DFT results

Formula  Symmetry  Case  experiment  Theory  Mean atomic volume [Å^3/atom]
Ac2ZnPb  Fm-3m  -  -  PET-OMat-S (machine-learned potential)  33.5
fcc Ir  Fm-3m  at 5 GPa  Ir (Fm-3m) at ambient pressure: volume = 14.15 Å³/atom (diffraction)  rSCAN  14.0